First-principles data

BaZn2P2 (Pnma) / r2SCAN / volume per atom 21 Å3/atom; vs expt.: BaZn2P2 (I4/mmm): volume = 21.37 Å³/atom (diffraction)
monoclinic InSbTe3 (No. 11) / r²SCAN+rVV10 / volume per atom 32 Å3/atom
La2Mg7 (R-3m) / r²SCAN+rVV10 / volume per atom 27 Å3/atom
DyPdPb (P-62m) / r2SCAN / volume per atom 22 Å3/atom
orthorhombic SrSi6N8 (No. 44) / r2SCAN / volume per atom 12 Å3/atom; vs expt.: volume = 11.64 Å³/atom (diffraction)
tetragonal Bi2SnZn (No. 122) / r²SCAN+rVV10 / volume per atom 34 Å3/atom
ZrB (R-3m) / r2SCAN / volume per atom 14 Å3/atom
ScZr7N8 (C2/m) / r²SCAN+rVV10 / volume per atom 12 Å3/atom
triclinic VZr11O24 (No. 1) / HSE06 / volume per atom 12 Å3/atom
monoclinic V47LaN24 (No. 8) / r2SCAN / volume per atom 11 Å3/atom
triclinic Sr3Ge2B6O16 (No. 2) / r2SCAN / volume per atom 11 Å3/atom; vs expt.: volume = 10.87 Å³/atom (293 K, diffraction)
orthorhombic AgY2Te (No. 63) / r2SCAN / volume per atom 27 Å3/atom
cubic Ir3Fe13 (No. 221) / r2SCAN / volume per atom 12 Å3/atom
tetragonal Pd5Co3 (No. 123) / r2SCAN / volume per atom 14 Å3/atom
orthorhombic AlZn2Ti2 (No. 65) / r2SCAN / volume per atom 15 Å3/atom
rhombohedral Ba2N (No. 166) / r2SCAN / volume per atom 36 Å3/atom; vs expt.: volume = 35.03 Å³/atom (293 K, diffraction)
K3SbSe4 (I-43m) / r²SCAN+rVV10 / volume per atom 31 Å3/atom; vs expt.: K3SbSe4 (R3c): volume = 31.74 Å³/atom (diffraction)
rhombohedral Lu2Se2S (No. 166) / rev-vdW-DF2 / volume per atom 25 Å3/atom
orthorhombic CuY4Te3 (No. 63) / r2SCAN / volume per atom 27 Å3/atom
tetragonal Al2Mg4Th (No. 136) / r2SCAN / volume per atom 23 Å3/atom
Hf2TiCo2Si3 (Cmcm) / r2SCAN / volume per atom 15 Å3/atom
tetragonal Ag4TeS5 (No. 87) / r2SCAN / volume per atom 19 Å3/atom
orthorhombic Co6Mn5Si (No. 71) / r2SCAN / volume per atom 11 Å3/atom
tetragonal Au2CaO4 (No. 88) / r2SCAN / volume per atom 13 Å3/atom; vs expt.: volume = 12.86 Å³/atom (diffraction)
trigonal Bi2Ge2Se5 (No. 164) / vdW-DF-cx / volume per atom 25 Å3/atom
CdGa2SnAs4 (I-42m) / r²SCAN+rVV10 / volume per atom 25 Å3/atom
Ga2ZrI6 (R-3) / r²SCAN+D4 / volume per atom 39 Å3/atom
rhombohedral CdPb3Se4 (No. 166) / r2SCAN / volume per atom 28 Å3/atom
triclinic PdNi7Si8 (No. 2) / PBEsol / volume per atom 12 Å3/atom
TlY17Ir6O36 (P1) / r2SCAN / volume per atom 14 Å3/atom
monoclinic BiSbO4 (C2/c), no spin / r2SCAN / volume per atom 14 Å3/atom; vs expt.: BiSbO4 (C2/c): volume = 12.86 Å³/atom (293 K, diffraction)
tetragonal MnCa4F10 (No. 87) / r²SCAN+U / volume per atom 13 Å3/atom